[r2SCAN+rVV10] monoclinic ThS3 (P21/m): m* of holes at 3° from the a-axis = 0.69 m_e, hole effective mass along b = 2.8 m_e, m* of holes at 3° from the normal to (001) = 13 m_e
[r²SCAN] rhombohedral Rb2Mg(CO3)2 (R-3m): hole eff. mass (ab plane) = 1.5 m_e
[r2SCAN+rVV10] monoclinic bismuth oxyselenide (C2/c): hole effective mass mh* normal to the (001) plane = 0.66 m_e, hole effective mass along b = 1.5 m_e, effective mass of holes in the a direction = 2.5 m_e [experiment: Bi2O2Se (I4/mmm): hole mass = 2.41 m_e (single crystal, longitudinal, ARPES)]
[r2SCAN+U] monoclinic NaMnGeF5 (C2/c): m* of holes at 15° from the normal to (001) = 7.4 m_e, m* of holes at 15° from the a-axis = 12 m_e, hole effective mass along b = 14 m_e
[r2SCAN+rVV10] triclinic C16H21ClNRu (P-1): effective hole mass along a direction 2 degrees from the crystallographic b axis = 4.7 m_e
[r2SCAN+rVV10] monoclinic C18H8N2 (P21/c): hole effective mass mh* at 18° to the [101] axis = 3.7 m_e, m* of holes at 28° from the a-axis = 12 m_e, hole effective mass along b = 38 m_e
[r²SCAN] orthorhombic PdIr2S4 (Pnma): hole effective mass along b = 1.7 m_e, mh* along c = 2.5 m_e, effective mass of holes in the a direction = 2.9 m_e
[r²SCAN] rhombohedral Na3Er3TeS8 (R-3m): hole eff. mass (ab plane) = 0.76 m_e, mh* along c = 4.4 m_e
[r²SCAN] Bi2MoO6 (Cmce): mh* along c = 1.8 m_e, hole effective mass along b = 1.9 m_e, effective mass of holes in the a direction = 2.7 m_e
[r²SCAN] Sr2BiScO6 (R-3): hole eff. mass (ab plane) = 2.6 m_e, mh* along c = 2.8 m_e
[r²SCAN] SrPtPuO6 (P-31c): hole eff. mass (ab plane) = 11 m_e, mh* along c = 17 m_e
[r2SCAN+rVV10] parapierrotite (TlSb5S8): hole effective mass at 18° from the a* axis = 2.2 m_e, hole effective mass along b = 7.5 m_e, hole effective mass mh* at 18° from [001] = 9.1 m_e
[r2SCAN+U] orthorhombic LiLa4CoO8 (Cmmm): hole effective mass along b = 3.7 m_e, effective mass of holes in the a direction = 6.4 m_e, mh* along c = 14 m_e
[r²SCAN] monoclinic Eu(OH)I (C2/m): hole effective mass along b = 48 m_e
[r2SCAN+rVV10] TeSe (P212121): effective mass of holes in the a direction = 0.59 m_e, mh* along c = 1.6 m_e, hole effective mass along b = 2.2 m_e
[r²SCAN] laurionite (lead hydroxychloride): hole effective mass along b = 1.1 m_e, mh* along c = 2.0 m_e, effective mass of holes in the a direction = 2.5 m_e
[r2SCAN+rVV10] SnIr2S5 (P2/m): hole effective mass mh* at 14° to the [10−1] axis = 0.84 m_e, hole effective mass mh* at 15° to the [101] axis = 1.8 m_e, hole effective mass along b = 2.9 m_e
[r2SCAN+rVV10] monoclinic RbTl3Np2Se6 (C2/m): hole effective mass at 14° from the a* axis = 2.6 m_e, hole effective mass perpendicular to that direction = 1.1 m_e
[r2SCAN+rVV10] monoclinic Cs2TiSe4 (C2/m): hole effective mass along b = 1.0 m_e, m* of holes at 8° from the normal to (001) = 4.0 m_e, m* of holes at 8° from the a-axis = 42 m_e
[r2SCAN+rVV10] monoclinic C11H10O2 (P21): hole effective mass along b = 3.1 m_e, m* of holes at 2° from the a-axis = 8.2 m_e, m* of holes at 2° from the normal to (001) = 32 m_e
[r2SCAN+rVV10] orthorhombic CaB2Se6 (Cmce): effective mass of holes in the a direction = 0.41 m_e, mh* along c = 0.48 m_e, hole effective mass along b = 0.98 m_e
[r²SCAN] orthorhombic CsRb2PtO4 (Immm): hole effective mass along b = 8.8 m_e
[r2SCAN+U] orthorhombic Y2BiFeO7 (Imma): effective mass of holes in the a direction = 1.4 m_e, hole effective mass along b = 1.8 m_e, mh* along c = 12 m_e
[r2SCAN+rVV10] rhombohedral KCeSe2 (R-3m): hole eff. mass (ab plane) = 31 m_e
[r2SCAN+rVV10] tetragonal Rb2TlInSe4 (I-4): hole eff. mass (ab plane) = 1.1 m_e, mh* along c = 0.38 m_e
[r²SCAN] Na5AlO4 (Pmmn): effective mass of holes in the a direction = 5.1 m_e, mh* along c = 9.4 m_e, hole effective mass along b = 11 m_e
[r²SCAN] tetragonal SmCuOTe (P4/nmm): hole eff. mass (ab plane) = 0.41 m_e, mh* along c = 2.4 m_e
[r2SCAN+rVV10] monoclinic Na2LaPuSe4 (P2/m): hole effective mass along b = 37 m_e, mh* along c = 42 m_e
[r2SCAN+rVV10] orthorhombic Sr3PdAs2 (Pnma): hole effective mass along b = 0.17 m_e, effective mass of holes in the a direction = 3.0 m_e, mh* along c = 4.8 m_e
[r2SCAN+U] monoclinic Ga2UBr6 (P21/c): hole effective mass at 6° from the a* axis = 1.8 m_e, hole effective mass mh* at 6° from [001] = 7.8 m_e, hole effective mass along b = 8.3 m_e
[r²SCAN] trigonal KIrBeH6 (P312): hole eff. mass (ab plane) = 1.1 m_e, mh* along c = 4.4 m_e
[r2SCAN+rVV10] Rb2AgAuBr6 (I4/mmm): hole eff. mass (ab plane) = 0.30 m_e, mh* along c = 0.42 m_e